First-principles data

Within hybrid DFT (HSE06), SnSi₂P₃ in P1 (remark: doubtful: it includes the strain energy of another functional's geometry) is found to have a heat of formation of -0.07 eV/atom.

InBSb₂ in P4̄m2 was studied in DFT (r2SCAN) (remark: without LO-TO splitting), where its maximum zone-center phonon frequency (no LO-TO splitting) equals 503 cm⁻¹.

Within MACE-MPA-0 (machine-learned potential), AlIr₂Sr₂Si in P4mm (-4.5% biaxial strain in the (001) plane) (remark: without LO-TO splitting) is found to have a maximum zone-center phonon frequency (no LO-TO splitting) of 297 cm⁻¹.

Within PET-MAD-S 1.6 (machine-learned potential), C11b PdZr₂ (+4.5% shear strain between [110] and [001]) is found to have an E_strained − E_unstrained of 7.148 meV per atom and a τ of 2.507 GPa.

Within GFN1-xTB (tight binding), Al₄InP₅ in R3m (+0.5% biaxial strain in the (0001) plane) is found to have a volume of 22.6 Å³/atom.

AlTiCe₂O₆ in R3̄ was studied in DFT-PBEsol, where its heat of formation equals -3.21 eV/atom.

Heusler TiCo2Al in Fm-3m (+2% uniaxial strain along [110], other dimensions held) was studied in DFT (LDA), where its DOS within ~0.2 eV of EF equals 0.730 states/eV per atom, its average band velocity magnitude at EF equals 2.527 10⁵ m/s, its degree of spin polarisation around EF equals 25.88 % and its largest local magnetic moment (spin contribution) equals 0.429 μB. Experiment gives unstrained TiCo2Al (Fm-3m) an ordered moment of 0.35 μB (for Co).

Rb2HOBr in P21/m was studied in DFT-PBEsol, where its volume equals 25.6 Å³/atom.

VCsOCl₄ in C2 was studied in WC, where its heat of formation equals -1.66 eV/atom.

Within rVV10, C3FN in P21/m (remark: doubtful: two programs disagree under rVV10) is found to have a volume of 14.9 Å³/atom.

NbFePbSrO₆ in F4̄3m was studied in PBEsol+DMFT (remark: not the ground state), where its largest long-lived d-shell local moment in the paramagnetic state equals 4.669 μB and its largest instantaneous d-electron local moment equals 4.700 μB.

SnTi₂S₅Se in P3m1 was studied in r2SCAN+rVV10, where its DOS within ~0.2 eV of EF equals 0.093 states/eV per atom.

TaCs₂OBr₅ in I4mm was studied in TM, where its volume equals 32.7 Å³/atom.

Within hybrid DFT (HSE06), RhNiBaP₂ in I4̄m2 is found to have a heat of formation of -0.92 eV/atom.

Within hybrid DFT (HSE06), Ga₄YN₅ in I4/m is found to have a calculated lowest direct bandgap of 2.839 eV.

Within DFT (r2SCAN), Hf2N2Te in Immm is found to have a directionally averaged hole effective mass (harmonic mean) of 0.668 m_e.